At the TPSS level, Ba₂SrTi₃O₉ [P3̄m1, #164] (remark: doubtful: it includes the strain energy of another functional's geometry) shows a ΔHf of -3.16 eV atom⁻¹.
According to MS2, RuNiAl2 [Fm-3m] has a density of states N(E) averaged over approximately EF ± 0.4 eV of 0.350 states/eV per atom.
According to DFT-PBE, the (010) surface of AgCuAl₂ [Cm, #8] (8.9 Å slab) has an avg. NN distance rNN of 2.593 Å, a vertical distance between the film's topmost and bottommost nuclei of 7.589 Å and a shortest interatomic contact of 2.485 Å.
According to PBE+D3(BJ), a sheet of PdPtCl4 [Pc] (1 layer) (remark: doubtful) has a CBM depth below vacuum of 5.06 eV.
At the DFT-PBEsol level, Mo4GaSe8 [F-43m] shows a ΔHf of -0.62 eV atom⁻¹.
According to revPBE+D3(BJ), the (010) surface of BeZn₂S₂Se [Imm2, #44] (16.7 Å slab) (remark: doubtful: it includes the strain energy of another functional's geometry) has a surface energy of 0.83 J/m².
At the DFT-PBE level, the (101) surface of ordered Al₀.₅In₀.₅ [P4/mmm, #123] (7.7 Å slab) shows an avg. NN distance rNN of 2.985 Å, a vertical distance between the film's topmost and bottommost nuclei of 5.368 Å and a shortest interatomic contact of 2.891 Å.
According to r²SCAN+rVV10, the (001) surface of HfSnO₄ [P2₁/c, #14] (10.7 Å slab) has an ionisation energy of 6.99 eV.
According to DFT (LDA), ordered Al₀.₇₅In₀.₂₅N [P4̄3m, #215] (remark: doubtful: it includes the strain energy of another functional's geometry) has a ΔH_mix relative to InN (F4̄3m) and AlN (F4̄3m) of 46.47 meV atom⁻¹.
According to DFT-PBEsol, ordered Ba₀.₅Sr₀.₅HfO₃ [I4̄2m, #121] (remark: doubtful) has a mh* (harmonic average over directions) of 2.271 m₀.
According to DFT-PBEsol, Zr-site W (next to 6 Ge and 4 Si) in ordered Zr₀.₅Ti₀.₅SiGe [P2, #3] (substitution level 1/4) has a substitution energy of 1.21 eV.
According to PBEsol+D3, Ga₃SeS₂ [C2/m, #12] has a calculated direct band gap of 1.122 eV.
According to DFT-PBE, ordered PbTe₀.₂₅Se₀.₇₅ [R3m, #160] has a C44 of 10.64 GPa, a Poisson's ratio νH in the Hill approximation of 0.309, a longitudinal wave velocity of the polycrystalline aggregate of 2.502 km s⁻¹, an aggregate shear-wave velocity VS of 1.315 km s⁻¹ and a Debye temperature from elastic wave velocities of 138.0 K.
According to DFT-PBE, Au on a lattice site in Pt (substitution level 1/27) has a substitution energy of 0.32 eV.
According to DFT-PBE, a sheet of BiSbIBr5 has a ΔHf of -0.77 eV atom⁻¹.
According to DFT-r2SCAN, Na₃In₂CoO₆ [C2/m, #12] has a shortest interatomic contact of 1.980 Å.
According to DFT (LDA), the (110) surface of Cu (13.9 Å slab) has a density of states N(E) averaged over approximately EF ± 0.2 eV of 0.291 states/eV per atom.
At the DFT (LDA) level, WS₂ [P6₃/mmc, #194] shows a volume per atom of 16.9 A^3/atom. When it is measured, the volume is 17.68 Å³/atom (diffraction).
At the PBE+D3 level, a neutral Te vacancy (site 5 of 6) in InSb3Te6 [Cm] (30-atom cell) shows a density of states N(E) averaged over approximately EF ± 0.4 eV of 0.305 states/eV per atom.
At the DFT-r2SCAN level, the (001) surface of rock-salt NaBr (5.9 Å slab) (remark: doubtful: it includes the strain energy of another functional's geometry) shows a surface energy of 0.16 J/m². Experimentally, the (001) surface of NaBr (Fm-3m) has a surface energy of 0.178 J/m² ((001) face, extrapolated to 0 K, cleavage or contact angle).
At the DFT-r2SCAN level, a neutral Sb antisite on the In site in InSb (32-atom supercell) shows a calculated E_gap (HOMO-LUMO) of 0.119 eV.
At the DFT-PBEsol level, Pt₆Ag₅Au [I4/mmm, #139] (remark: doubtful) shows a density of states N(E) averaged over approximately EF ± 0.4 eV of 0.746 states/eV per atom.
At the PET-OMat-S (machine-learned potential) level, the (110) surface of Sr2InPO6 [Fm-3m] (5.4 Å film) shows a surface energy of 0.37 J/m².
At the PET-MAD-S 1.6+D3(BJ) (machine-learned potential) level, ordered AlP₀.₂As₀.₆Sb₀.₂ [R3m, #160] shows an incompressibility of 68 GPa.
According to DFT-PBE, HgInAlO₄ [Cm, #8] has a unit-cell parameter a of 5.799 Å, a b lattice parameter of 3.348 Å, a lattice parameter c of 9.531 Å, a calculated density of 7.450 g/cm3, an avg. NN distance rNN of 2.022 Å and a mean bond length at the Hg site for 4-fold coordination of 2.261 Å.
At the DFT-PBEsol level, a slab cut parallel to the (110) plane of IrCuAl₂ (thickness of about 8 Å, with substitution of the outermost Al by Pt) shows a work function Φ of 5.24 eV.
At the DFT-PBE level, In-site Zn in InPbTe₂ [R3̄m, #166] (substitution level 1/7) shows a unit-cell parameter a of 4.481 Å, a lattice parameter c of 22.52 Å, a ⟨dNN⟩ (dopant site, 6-fold coordination) of 2.975 Å and a volumetric strain based on volume per atom of -1.797 %.
According to MACE-MPA-0 (machine-learned potential), ThCoGa₄ [Cmcm, #63] has a ΔHf of -0.51 eV atom⁻¹.
According to DFT-r2SCAN, the (0001) surface of corundum-type Ga₂O₃ (9.0 Å slab) has an avg. NN distance rNN of 1.878 Å, a vertical distance between the film's topmost and bottommost nuclei of 6.947 Å and a shortest interatomic contact of 1.779 Å.
According to DFT (LDA), the (112̄0) surface of NaSnP [P6₃mc, #186] (3.8 Å slab) has an ionisation energy of 4.00 eV.
According to DFT-r2SCAN, Hg₃SSeBr₂ [C2, #5] (remark: doubtful: it includes the strain energy of another functional's geometry) has a ΔHf of -0.52 eV atom⁻¹.
At the PET-MAD-S 1.6 (machine-learned potential) level, BeZnGe₂As₂P₂ [C2, #5] shows a ΔHf of -0.26 eV atom⁻¹.